## AuCu3-type Ga₃Sc, -2.25% biaxial strain in the (111) plane
PET-OMAD-S (machine-learned potential) results
ΔE vs. the undeformed cell: 7.741 meV per atom
average in-plane normal stress (+ tensile, − compressive): -3.701 GPa

## rock-salt SrS in Fm-3m
PET-MAD-S 1.6+D3(BJ) (machine-learned potential) results
V/N: 27.2 Å³ per atom
experiment: volume = 27.14 Å³/atom (diffraction)

## chalcopyrite InCuTe₂
PBEsol results
V/N: 29.6 Å³ per atom
experiment: volume = 29.33 Å³/atom (diffraction)

## ZnSe, +0.8% biaxial strain in the (001) plane
PET-MAD-S 1.6 (machine-learned potential) results
κl,avg (300 K): 20.52 W/(m·K)
lattice thermal conductivity κ⊥ (normal to c) at 300 K: 20.41 W/(m·K)
lattice contribution to the c-axis thermal conductivity at 300 K: 20.74 W/(m·K)
isotopically pure lattice thermal conductivity κ_pure at 300 K, averaged over x, y and z: 21.88 W/(m·K)
experiment: unstrained ZnSe (F-43m): thermal conductivity = 0.19 W/(cm K), or 19 W/(m K) (300 K, lattice part); unstrained ZnSe (cubic, F-43m): thermal conductivity = 18 W/(m K) (single crystal)

## cubic BAs in F-43m, +1.5% biaxial strain in the (001) plane
PBEsol on HSE06 bands + spin-orbit coupling results
isotropic average of the electron mobility at T = 300 K: 1987 cm2/V·s
mean mobility of electrons parallel to the strained plane at T = 300 K: 2762 cm2/V·s
cross-plane electron mobility (normal to the strained plane, 300 K): 435.8 cm2/V·s
p-type carrier mobility at 300 K (orientational average): 6778 cm2/V·s
μp (∥ strained plane, avg., 300 K): 7055 cm2/V·s
hole mobility μh normal to the plane of strain at 300 K: 6225 cm2/V·s

## SnSi₃ in P3m1, -1.6% biaxial strain in the (0001) plane
r²SCAN results
V/N: 22.8 Å³ per atom

## Au in Fm-3m
PBEsol results
elastic stiffness constant C44: 37.00 GPa
νH: 0.433
vL (polycrystal): 3.311 km/s
transverse elastic wave velocity in the polycrystal: 1.135 km/s
Debye characteristic temperature from elastic data: 149.6 K
experiment: C44 = 40 GPa (single crystal), Poisson's ratio = 0.42, longitudinal speed of sound = 3.24 km/s (approximate), transverse speed of sound = 1.2 km/s (approximate), Debye temperature = 170 K (fcc, 298 K)

## AlTi in P-3m1
PET-OMAD-S (machine-learned potential) results
V/N: 16.4 Å³ per atom

## LiLaSi₃ in I4mm
PBEsol+SOC results
remark: doubtful: it includes the strain energy of another functional's geometry
heat of formation: -0.39 eV/atom

## Al₂NP in R3m
r2SCAN+rVV10 results
lowest ω_opt(Γ) (< 0 if imaginary): 160.6 cm⁻¹

## B2 CoAl in Pm-3m, +1% uniaxial strain along [001]
LDA results
calculated energy gap: 0.00 eV
experiment: unstrained CoAl (Pm-3m): band gap = 0 eV (metallic, no gap)

## fluorite-type Sn₂Pt, +1.5% uniaxial strain along [111]
PBEsol results
a: 6.465 Å
volumetric mass density: 10.64 g/cm3
average nearest-neighbor distance: 2.791 Å
min. Pt–1NN distance: 2.791 Å
first-shell Pt bond distance (max.): 2.825 Å
mean lateral strain ε_lat: -0.594 %
experiment: unstrained Sn2Pt (fluorite type, Fm-3m): a = 6.425 Å

## rock-salt BaS in Fm-3m, -2.4% biaxial strain in the (110) plane, other dimensions held
PBEsol results
remark: without LO-TO splitting
maximum zone-center phonon frequency (no LO-TO splitting): 177 cm⁻¹
experiment: unstrained BaS (Fm-3m): highest zone-centre phonon = 150 cm⁻¹ (infrared reflection TO mode)

## AgW₂ in P-3m1
LDA results
heat of formation: 0.52 eV/atom

## Cd₃S₂Se in I-4m2
PBEsol results
V/N: 25.9 Å³ per atom

## AgRhCu₂ in P3m1
r²SCAN results
bulk elastic modulus: 165 GPa

## ZnSiN₂ in R3m, -1.5% biaxial strain in the (0001) plane
SevenNet-l3i5+D3(BJ) (machine-learned potential) results
ΔE vs. the undeformed cell: 6.087 meV per atom
average in-plane normal stress (+ tensile, − compressive): -6.291 GPa

## CaLi₃ in Pm-3m
PET-OMAD-S (machine-learned potential) results
heat of formation: 0.05 eV/atom

## PtS in P4₂/mmc
PBEsol results
remark: without LO-TO splitting
maximum zone-center phonon frequency (no LO-TO splitting): 475 cm⁻¹

## A15 AuTa₃
PBEsol results
νH: 0.347
vL (polycrystal): 4.260 km/s
transverse elastic wave velocity in the polycrystal: 2.064 km/s
Debye characteristic temperature from elastic data: 266.8 K

## alpha-Pd₃Nb
PBEsol results
density of states within about 0.2 eV of the Fermi energy: 0.464 states/eV per atom
average Fermi velocity: 4.588 10⁵ m/s
isotropically averaged Drude plasma energy: 4.451 eV
intraband plasma frequency ωp (E ∥ ab): 4.782 eV
Drude plasma energy ħω_p along the c axis: 3.700 eV
product of resistivity and electron mean free path, averaged over directions: 13.37 10⁻¹⁶ Ω m²

## beta-AgI, at 2 GPa
PBEsol results
dilatation ΔV/V: -4.992 %

## TiSiN in I-4m2
r2SCAN+SOC results
remark: doubtful: it includes the strain energy of another functional's geometry
heat of formation: -0.59 eV/atom

## RhAl3 in Pm-3m
PBE results
V/N: 14.5 Å³ per atom